First-principles data

1. hexagonal BGaNP (space group P-6m2), +0.5% biaxial strain in the (0001) plane: PBE+D3(BJ) electron band mass 0.23 mₑ
2. orthorhombic GeSi3Sn2 (space group Imm2), -1% uniaxial strain along [010]: GGA-PBEsol maximum distance from Si to its first-shell neighbors 2.571 Å, average Poisson strain 0.230 %
3. hexagonal molybdenum disilicide: GGA-PBE (remark: without LO-TO splitting) highest optical phonon frequency at Γ 405 1/cm [experimental value: MoSi2 (I4/mmm): highest zone-centre phonon 440 cm⁻¹ (Raman scattering)]
4. tetragonal Fe-Pd compound Fe2Pd (space group I4/mmm): r²SCAN magnetic moment 2.1 μB/atom
5. orthorhombic Co-Ag compound Co3Ag (space group Imm2), +4.5% shear strain between [001] and [010]: WC N(E) within ~0.2 eV of EF 0.876 states/eV per atom, spin polarisation of the electronic states near the Fermi level -61.90 %, largest atomic spin magnetic moment 1.708 μB
6. Ag2CuSn (space group P21/m), +3% biaxial strain in the (001) plane: GGA-PBE N(E) within ~0.2 eV of EF 0.258 states/eV per atom
7. orthorhombic cesium gold indium chloride Cs2AuInCl6 (space group Pmn2_1), at 4 GPa: GGA-PBE length of lattice vector a 4.000 Å, lattice parameter b 8.973 Å, c-axis lattice parameter 15.10 Å, mass density 4.844 g/cm³, avg. NN distance rNN 2.636 Å
8. orthorhombic F5IPb3 (space group Cmc2_1), +3.6% shear strain between [010] and [100]: LDA calculated E_gap 2.9 eV
9. trigonal tantalum niobium nitride TaNbN2 (space group P321), +1.5% uniaxial strain along [1-100], other dimensions held: SevenNet-l3i5 (machine-learned potential) ΔE vs. the undeformed cell 3.181 meV atom⁻¹, σ_uniaxial (tensile > 0) 5.814 GPa
10. tetragonal zirconium titanate (space group P-4m2): rSCAN (remark: doubtful) hole eff. mass (directional harmonic avg.) 1.236 mₑ
11. cubic zinc oxide (space group F-43m): GW (G0W0@PBE) calculated smallest direct gap 1.742 eV [experimental value: band gap 3.27 eV (zinc blende)]
12. rhombohedral calcium tin sulfide CaSnS2 (space group R-3m): GGA-PBEsol formation energy -1.3 eV per atom
13. Ti3Sb (space group Pm-3n): GGA-PBE volume 18 A^3/atom [experimental value: volume 17.76 Å³/atom (diffraction)]
14. hexagonal lanthana (space group P-3m1), +3% biaxial strain in the (0001) plane: r2SCANh+D4 calculated E_gap 4.7 eV [experimental value: unstrained La2O3 (P-3m1): band gap 5.5 eV]
15. chalcopyrite-type zinc germanium phosphide: r2SCAN+rVV10 electron band mass 0.36 mₑ
16. tetragonal Ag-Cu-Al compound Ag2CuAl9 (space group P4/mmm), +1.6% biaxial strain in the (001) plane: r²SCAN length of lattice vector a 4.049 Å, c-axis lattice parameter 11.80 Å, mass density 4.481 g/cm³, avg. NN distance rNN 2.803 Å, shortest bond length from Ag to its first coordination sphere 2.862 Å, maximum distance from Ag to its first-shell neighbors 2.863 Å
17. rutile-type zirconium dioxide, +2.4% biaxial strain in the (001) plane: GGA-PBE (remark: without LO-TO splitting) highest optical phonon frequency at Γ 711 1/cm [experimental value: unstrained ZrO2 (monoclinic, P21/c): highest zone-centre phonon 753 cm⁻¹ (powder, Raman spectroscopy)]
18. rocksalt indium monotelluride, -0.5% biaxial strain in the (001) plane: r²SCAN minimum optical phonon frequency ω_min at the Γ point (imaginary modes negative) 72.58 1/cm
19. orthorhombic lutetium yttrium aluminum oxide LuYAl2O6 (space group Imm2): GGA-PBEsol formation energy -3.4 eV per atom
20. orthorhombic cesium lead tin iodide Cs2PbSnI6 (space group Pmc2_1): GGA-PBE (remark: doubtful: the k-points may have missed a band edge, or a crossing of bands) hole eff. mass (directional harmonic avg.) 0.761 mₑ
21. tetragonal indium (space group I4_1/amd): LDA N(E) within ~0.2 eV of EF 0.508 states/eV per atom, Fermi velocity averaged over the Fermi surface 13.60 10⁵ m/s
22. monoclinic S3Se5Ta4 (space group Pm): optB88-vdW calculated E_gap 0.0 eV
23. hexagonal Hf2N2S (space group P6_3/mmc), -3% biaxial strain in the (0001) plane: r2SCAN+rVV10 calculated smallest direct gap 2.614 eV
24. monoclinic Ti-Nb-Ru compound Ti3Nb2Ru5 (space group P2/m), +1.6% uniaxial strain along [100]: r²SCAN volume 15 A^3/atom